[MACE-MPA-0 (machine-learned potential)] silver gallium telluride (AgGaTe₂) [C2/m]: average volume per atom = 25.4 Å^3/atom; vs measured: AgGaTe2 (I-42d): volume = 29.51 Å³/atom (diffraction)